With HSE06 hybrid DFT, we obtain for Ba2TiVO6 (space group P4/mmm) (+3% uniaxial strain along [001]) a maximum local spin moment of 1.097 μB.
With DFT-LDA, we obtain for MnP-type FeP (space group Pnma) a maximum local spin moment of 0.628 μB. As measured, FeP (Pnma) has an ordered moment of 0.41 μB (MnP type, for Fe, double-helix order).
With PBE+U, we obtain for Gd4NiGa (space group F-43m) a maximum local spin moment of 7.070 μB.
Calculations on Fe3Li3OF7 (space group Cc) with r2SCAN meta-GGA yield a maximum local spin moment of 3.650 μB.
With optB86b-vdW+U, we obtain for TaVO4 (space group P-4m2) (keeping the LuTaO4 lattice) a maximum local spin moment of 1.903 μB.
With r2SCAN meta-GGA, we obtain for NiMgRb2F6 (space group R-3m) a maximum local spin moment of 1.760 μB.
Calculations on a two-dimensional structure of VAsBr (under an in-plane biaxial strain of +2%) with GGA-PBE (remark: doubtful: the smearing may have much effect on the result) yield a maximum local spin moment of 0.538 μB.
Calculations on MnNiAgO4 (space group Imma) with PBE+U yield a maximum local spin moment of 3.270 μB.
Calculations on CrNi3Cs2F12 (space group R-3m) with r2SCAN meta-GGA yield a maximum local spin moment of 2.830 μB.
With PBE+U, we obtain for NiBa2B2O6 (space group C2/m) a maximum local spin moment of 1.820 μB.
With r2SCAN meta-GGA, we obtain for Ag2TlCrF6 (space group P4/mnc) a maximum local spin moment of 2.870 μB.
Calculations on LiCuVO4 (lithium copper vanadate) (space group Imma) (-1.5% (010) biaxial strain) with GGA-PBEsol yield a maximum local spin moment of 0.597 μB and an E_strained − E_unstrained of 3.144 meV per atom. Experiment gives LiCuVO4 (Imma) an ordered moment of 0.31 μB (for Cu, by neutron diffraction, on a single crystal).
Calculations on EuPbSeTe (space group R3m) with r²SCAN+rVV10 yield a maximum local spin moment of 6.555 μB.
Calculations on Ba4AlFeNb2O12 (space group Amm2) (+4.5% uniaxial strain along [010], other dimensions held) with HSE06 hybrid DFT yield a maximum local spin moment of 4.192 μB.
Calculations on Ca4Co5AsP4 (space group Cmcm) with GGA-PBE yield a maximum local spin moment of 0.000 μB.
Calculations on Ti3VO8 (space group C2/m) (-1.5% uniaxial strain along [010]) with GGA-PBEsol yield a maximum local spin moment of 0.655 μB, an E_strained − E_unstrained of 2.797 meV per atom and a uniaxial stress σ (positive in tension) of -5.921 GPa.
With r2SCAN meta-GGA, we obtain for VSeO5 (space group Pnma) (keeping the SnSeO5 lattice) a maximum local spin moment of 0.927 μB.
With r2SCAN meta-GGA, we obtain for Mn2KRb3O6 (space group P63/mcm) a maximum local spin moment of 3.210 μB.
Calculations on CrPt2LiO4 (space group P4/nmm) with r2SCAN meta-GGA yield a maximum local spin moment of 3.300 μB.
Calculations on spinel MnFe2O4 (space group Fd-3m) with DFT-LDA yield a maximum local spin moment of 3.888 μB. Measurements on it find an ordered moment of 4.6 μB (spinel, for Mn, 4.2 K, tetrahedral A site, neutron diffraction).
With LDA+U, we obtain for WNiCa2O6 (space group Fm-3m) a maximum local spin moment of 1.649 μB. Experimentally, WNiCa2O6 (P21/c) has an ordered moment of 1.94 μB (for Ni, 10 K, neutron powder diffraction).
Calculations on MoTiPb2O6 (space group Fm-3m) with optB88-vdW (remark: doubtful) yield a maximum local spin moment of 0.316 μB.
With revPBE, we obtain for MoHfN2F2 (space group P-4m2) a maximum local spin moment of 1.757 μB.
With RPBE, we obtain for Fe2BiScO6 (space group R3) (ferromagnetic order) a maximum local spin moment of 3.893 μB.
Calculations on ilmenite-type manganese metastannate (+3% (0001) biaxial strain) with LDA+U yield a maximum local spin moment of 4.614 μB.
Calculations on MnTeO3F (space group P21/c) with PBE+U yield a maximum local spin moment of 3.880 μB.
With PBE+U, we obtain for LaMnSbO6 (space group P-31c) a maximum local spin moment of 3.100 μB.
With HSE06 hybrid DFT, we obtain for ScMn2BiO6 (space group R3) (-2.4% biaxial strain parallel to (0001), zero out-of-plane strain) a maximum local spin moment of 4.275 μB.
Calculations on FeLuSr2O5 (space group Ima2) with r2SCAN meta-GGA yield a maximum local spin moment of 3.920 μB.
With DFT-LDA, we obtain for CaCuV4O12 (space group P-1) (+0.75% biaxial strain in the (001) plane) a maximum local spin moment of 0.000 μB.
Calculations on Mn2RbKO3 (space group R-3m) (external pressure of 3 GPa) with GGA-PBE (remark: doubtful) yield a maximum local spin moment of 3.061 μB.
With r2SCAN meta-GGA, we obtain for PrOCl (space group P4/nmm) a maximum local spin moment of 1.848 μB.